* wurtzite CdSe (P63mc): PET-MAD-S 1.6 (machine-learned potential) orientation-averaged phonon thermal conductivity at 300 K 7.433 W/mK, κL (⊥ c, 300 K) 7.259 W/mK, κph ∥ c at 300 K 7.782 W/mK, lattice thermal conductivity (κxx + κyy + κzz)/3 at 300 K with one isotope per element 7.610 W/mK; vs observed: thermal conductivity = 9 W/(m K) (300 K, approximate), thermal conductivity = 6.2 W/(m K) (hexagonal, point group 6mm, single crystal, in the basal plane, 293 K), thermal conductivity = 6.9 W/(m K) (hexagonal, point group 6mm, single crystal, along c, 293 K)
* ordered Cd0.5Hg0.5Te (I-42d): r2SCAN meta-GGA (remark: doubtful: two programs disagree under PBEsol) orientation-averaged phonon thermal conductivity at 300 K 1.163 W/mK, κL (⊥ c, 300 K) 1.191 W/mK, lattice thermal conductivity (κxx + κyy + κzz)/3 at 300 K with one isotope per element 1.166 W/mK
* ordered MgSe0.5S0.5 (Pmc21): DFT (PBEsol) orientation-averaged phonon thermal conductivity at 300 K 10.60 W/mK, lattice thermal conductivity (κxx + κyy + κzz)/3 at 300 K with one isotope per element 11.10 W/mK
* ordered Si0.125Ge0.875 (R3): PET-OMat-S (machine-learned potential) (remark: metallic, and in good metals electrons carry most of the heat; the lattice part leaves out scattering by electrons, so may be too high) orientation-averaged phonon thermal conductivity at 300 K 7.659 W/mK, κL (⊥ c, 300 K) 7.586 W/mK, κph ∥ c at 300 K 7.805 W/mK, lattice thermal conductivity (κxx + κyy + κzz)/3 at 300 K with one isotope per element 7.987 W/mK
* MgCdTe2 (P-4m2): PET-MAD-S 1.6 (machine-learned potential) orientation-averaged phonon thermal conductivity at 300 K 6.064 W/mK, κL (⊥ c, 300 K) 6.263 W/mK, κph ∥ c at 300 K 5.667 W/mK, lattice thermal conductivity (κxx + κyy + κzz)/3 at 300 K with one isotope per element 6.221 W/mK
* GaAl2PAs2 (P3m1), at 2 GPa: PET-OMAD-S (machine-learned potential) orientation-averaged phonon thermal conductivity at 300 K 28.21 W/mK, κL (⊥ c, 300 K) 31.84 W/mK, κph ∥ c at 300 K 20.93 W/mK, lattice thermal conductivity (κxx + κyy + κzz)/3 at 300 K with one isotope per element 28.45 W/mK
* Zn2BeMgS4 (R3m): DFT (PBEsol) (remark: doubtful) orientation-averaged phonon thermal conductivity at 300 K 11.82 W/mK, κph ∥ c at 300 K 7.396 W/mK, lattice thermal conductivity (κxx + κyy + κzz)/3 at 300 K with one isotope per element 12.42 W/mK
* Zn5MgO6 (P31m): PET-OMAD-S (machine-learned potential) orientation-averaged phonon thermal conductivity at 300 K 25.50 W/mK, κL (⊥ c, 300 K) 23.44 W/mK, κph ∥ c at 300 K 29.61 W/mK, lattice thermal conductivity (κxx + κyy + κzz)/3 at 300 K with one isotope per element 27.57 W/mK
* sphalerite ZnTe: r2SCAN meta-GGA orientation-averaged phonon thermal conductivity at 300 K 20.42 W/mK, lattice thermal conductivity (κxx + κyy + κzz)/3 at 300 K with one isotope per element 21.39 W/mK; vs observed: thermal conductivity = 0.18 W/(cm K) (cubic, 300 K)
* inverse spinel Cd2SnO4 (Imma): PET-OMat-S (machine-learned potential) orientation-averaged phonon thermal conductivity at 300 K 7.317 W/mK, lattice thermal conductivity (κxx + κyy + κzz)/3 at 300 K with one isotope per element 7.429 W/mK
* ordered AlAs0.8Sb0.2 (I-4), -1.6% uniaxial deformation along [001]: PET-MAD-S 1.6 (machine-learned potential) orientation-averaged phonon thermal conductivity at 300 K 40.46 W/mK, κL (⊥ c, 300 K) 41.32 W/mK, κph ∥ c at 300 K 38.74 W/mK, lattice thermal conductivity (κxx + κyy + κzz)/3 at 300 K with one isotope per element 40.94 W/mK
* SnGe2 (I41/amd): PET-MAD-S 1.6 (machine-learned potential) (remark: metallic, and in good metals electrons carry most of the heat; the lattice part leaves out scattering by electrons, so may be too high) orientation-averaged phonon thermal conductivity at 300 K 20.55 W/mK, κL (⊥ c, 300 K) 22.27 W/mK, κph ∥ c at 300 K 17.11 W/mK, lattice thermal conductivity (κxx + κyy + κzz)/3 at 300 K with one isotope per element 22.07 W/mK
* half-Heusler MgNaP (F-43m): PET-OMAD-S+D3(BJ) (machine-learned potential) orientation-averaged phonon thermal conductivity at 300 K 7.932 W/mK, lattice thermal conductivity (κxx + κyy + κzz)/3 at 300 K with one isotope per element 8.059 W/mK
* Al3BN2P2 (P-4m2), at 4 GPa: PET-OMAD-S+D3(BJ) (machine-learned potential) orientation-averaged phonon thermal conductivity at 300 K 112.7 W/mK, κL (⊥ c, 300 K) 127.9 W/mK, κph ∥ c at 300 K 82.41 W/mK, lattice thermal conductivity (κxx + κyy + κzz)/3 at 300 K with one isotope per element 113.7 W/mK
* AlSiCN (P3m1), (11-20) biaxial strain, ε = -1.5%: PET-OMAD-S+D3(BJ) (machine-learned potential) orientation-averaged phonon thermal conductivity at 300 K 329.9 W/mK, κL (⊥ c, 300 K) 368.4 W/mK, κph ∥ c at 300 K 253.0 W/mK, lattice thermal conductivity (κxx + κyy + κzz)/3 at 300 K with one isotope per element 342.6 W/mK
* layered CoLiO2: r2SCAN meta-GGA orientation-averaged phonon thermal conductivity at 300 K 31.54 W/mK, κL (⊥ c, 300 K) 42.88 W/mK, κph ∥ c at 300 K 8.846 W/mK, lattice thermal conductivity (κxx + κyy + κzz)/3 at 300 K with one isotope per element 32.22 W/mK; vs observed: thermal conductivity = 4 W/(m K) (polycrystal, 280 K, steady-state)